compound & space group & case & method & remark & result & experiment \\
\hline
AlGa$_3$Sn$_4$S$_4$ & Pm, #6 & - & rVV10 & doubtful: the cell's symmetry or starting geometry may have kept it from a lower structure & electronic density of states near the Fermi level (within about 0.4 eV) 0.363 states/eV per atom & - \\
Hf$_6$ZrTiN$_2$ & P4/mmm, #123 & ordered, space group P4/mmm, 33% unlike pairs & DFT (r2SCAN) & - & electronic density of states near the Fermi level (within about 0.4 eV) 0.834 states/eV per atom; energy difference ΔE with respect to the Fm$\bar{3}$m ordered configuration -8.697 meV atom⁻¹ & - \\
SnSi$_7$C$_3$Ge$_5$ & R3m, #160 & +0.75% shear, axes [1$\bar{1}$00] and [11$\bar{2}$0] & DFT (LDA) & - & electronic density of states near the Fermi level (within about 0.4 eV) 0.107 states/eV per atom & - \\
CrTa$_4$NbGe$_6$ & P2/m, #10 & - & r2SCAN+rVV10 & - & electronic density of states near the Fermi level (within about 0.4 eV) 0.537 states/eV per atom; degree of spin polarisation around E$_F$ 7.27 %; largest local spin magnetic moment μ$_{spin}$ 3.158 μB & - \\
Sn$_3$CGe$_2$ & P$\bar{4}$m2, #115 & +0.75% uniaxial strain parallel to [001] & DFT (r2SCAN) & - & electronic density of states near the Fermi level (within about 0.4 eV) 0.125 states/eV per atom; energy difference ΔE with respect to the unstrained lattice 0.313 meV atom⁻¹; tension-positive uniaxial stress 0.588 GPa & - \\
SrPdIn3Ga & Cm & - & hybrid DFT (HSE06) & - & electronic density of states near the Fermi level (within about 0.4 eV) 0.329 states/eV per atom & - \\
In3B3N4P2 & Amm2 & at 10 GPa & vdW-DF-cx & - & electronic density of states near the Fermi level (within about 0.4 eV) 0.197 states/eV per atom & - \\
MgV2O4 & Cmcm & - & DFT (r2SCAN) & not the ground state & electronic density of states near the Fermi level (within about 0.4 eV) 0.555 states/eV per atom; degree of spin polarisation around E$_F$ 95.55 %; largest local spin magnetic moment μ$_{spin}$ 1.614 μB & MgV2O4 (tetragonally distorted spinel, I-4m2): ordered moment = 0.47 μB (for V, neutron diffraction) \\
URu2Si2 & I4/mmm & - & PBEsol+SOC & not the ground state & electronic density of states near the Fermi level (within about 0.4 eV) 1.283 states/eV per atom; largest local spin magnetic moment μ$_{spin}$ 0.734 μB; maximum on-site orbital magnetic moment (absolute value) 1.551 μB & ordered moment = 0.03 μB (for U, low temperature ordered moment) \\
FeIr$_3$ & Pm$\bar{3}$m, #221 & - & OFR2 & - & electronic density of states near the Fermi level (within about 0.4 eV) 1.022 states/eV per atom; largest local spin magnetic moment μ$_{spin}$ 2.644 μB & - \\
Ti5Si3 & P63/mcm & - & DFT (r2SCAN) & - & electronic density of states near the Fermi level (within about 0.4 eV) 0.643 states/eV per atom & - \\
SnPt$_2$MoSe$_8$ & P2/m, #10 & - & DFT (LDA) & - & electronic density of states near the Fermi level (within about 0.4 eV) 0.412 states/eV per atom & - \\
UTcC2 & Pnma & +3% shear strain between [001] and [100] & DFT (r2SCAN) & - & electronic density of states near the Fermi level (within about 0.4 eV) 1.183 states/eV per atom; energy difference ΔE with respect to the unstrained lattice 3.825 meV atom⁻¹; shear stress 3.548 GPa & - \\
TaNiPt & C2/m, #12 & at 4.5 GPa & MS2 & doubtful: the average over energy may be far from the value at the Fermi level itself, and can even change the other way & electronic density of states near the Fermi level (within about 0.4 eV) 0.463 states/eV per atom & - \\
CoPd$_2$PtGe$_8$ & C2, #5 & - & AM05 & - & electronic density of states near the Fermi level (within about 0.4 eV) 0.341 states/eV per atom & - \\
beta-Co & - & parallel (FM) spin order & DFT (LDA) & - & electronic density of states near the Fermi level (within about 0.4 eV) 1.134 states/eV per atom; degree of spin polarisation around E$_F$ -60.54 %; largest local spin magnetic moment μ$_{spin}$ 1.650 μB & Co (cubic close-packed (fcc), nanocrystalline, Fm-3m): ordered moment = 1.8 μB (film, 21.6 nm, for Co, 300 K, SQUID magnetometry) \\
C16H8F2N2Te2 & P21/c & - & rVV10 & - & electronic density of states near the Fermi level (within about 0.4 eV) 0.062 states/eV per atom & - \\
Nb$_7$Co$_6$ μ phase & - & at 16 GPa & WC & - & electronic density of states near the Fermi level (within about 0.4 eV) 1.002 states/eV per atom & - \\
HfZr$_3$Pb$_2$As$_2$ & P$\bar{3}$m1, #164 & ordered, space group P$\bar{3}$m1, 17% unlike pairs & DFT (r2SCAN) & - & electronic density of states near the Fermi level (within about 0.4 eV) 0.661 states/eV per atom; energy difference ΔE with respect to the P3m1 ordered configuration 0.091 meV atom⁻¹ & - \\
Ti$_6$MoCu & Cmmm, #65 & - & DFT (LDA) & - & electronic density of states near the Fermi level (within about 0.4 eV) 1.339 states/eV per atom & - \\
Sc$_3$As$_2$Se & P6$_3$/mmc, #194 & -1.5% uniaxial strain parallel to [0001] & mBEEF & - & electronic density of states near the Fermi level (within about 0.4 eV) 0.308 states/eV per atom & - \\
ZrSn$_3$S$_5$Te$_3$ & P3m1, #156 & at 0.5 GPa & r2SCAN+D3(BJ) & - & electronic density of states near the Fermi level (within about 0.4 eV) 0.216 states/eV per atom & - \\
Nb$_3$AlN$_2$ & P6$_3$/mmc, #194 & -3% (0001) biaxial strain, out-of-plane dimension fixed & DFT-PBEsol & - & electronic density of states near the Fermi level (within about 0.4 eV) 0.597 states/eV per atom; energy difference ΔE with respect to the unstrained lattice 39.67 meV atom⁻¹; ⟨σ$_∥$⟩ (tension positive) -16.82 GPa & - \\
PtTa2O6 & P42/mnm & - & DFT (r2SCAN) & doubtful: a missing or small moment may come from starting with too little spin, or none & electronic density of states near the Fermi level (within about 0.4 eV) 0.433 states/eV per atom & - \\
Sr$_4$Ni$_3$PdIn$_4$ & Pm, #6 & - & DFT (LDA) & - & electronic density of states near the Fermi level (within about 0.4 eV) 0.650 states/eV per atom & - \\
Au$_3$InSb$_2$ & Cmcm, #63 & +1% uniaxial strain parallel to [100] & DFT-PBEsol & - & electronic density of states near the Fermi level (within about 0.4 eV) 0.368 states/eV per atom; energy difference ΔE with respect to the unstrained lattice 0.256 meV atom⁻¹; tension-positive uniaxial stress 0.436 GPa & - \\
HfZr$_2$PdNi$_3$Sb$_4$ & Pm, #6 & fixed HfZr$_2$PdNi$_3$As$_4$ cell & DFT (r2SCAN) & - & electronic density of states near the Fermi level (within about 0.4 eV) 0.375 states/eV per atom & - \\
SnGeSi7C3 & Cm & -1.5% biaxial strain in the (001) plane & DFT-PBEsol & - & electronic density of states near the Fermi level (within about 0.4 eV) 0.210 states/eV per atom; energy difference ΔE with respect to the unstrained lattice 4.594 meV atom⁻¹; ⟨σ$_∥$⟩ (tension positive) -3.058 GPa & - \\
ScFeSb & P6$_3$mc, #186 & AFM, alternating (11$\bar{2}$0) planes & DFT (r2SCAN) & - & electronic density of states near the Fermi level (within about 0.4 eV) 0.556 states/eV per atom; largest local spin magnetic moment μ$_{spin}$ 2.262 μB & - \\
CaPd$_4$O$_8$ & R$\bar{3}$m, #166 & - & DFT-PBEsol & - & electronic density of states near the Fermi level (within about 0.4 eV) 0.756 states/eV per atom & - \\
LaY$_5$Sb$_6$ & C2/m, #12 & +4.5% shear, axes [100] and [010] & hybrid DFT (HSE06) & - & electronic density of states near the Fermi level (within about 0.4 eV) 0.102 states/eV per atom & - \\
Zr$_6$GeBi$_2$ & P$\bar{6}$, #174 & - & DFT (r2SCAN) & - & electronic density of states near the Fermi level (within about 0.4 eV) 0.628 states/eV per atom; energy measured from that of the P$\bar{6}$2m ordering with an unlike-pair fraction of 50% 102.3 meV atom⁻¹ & - \\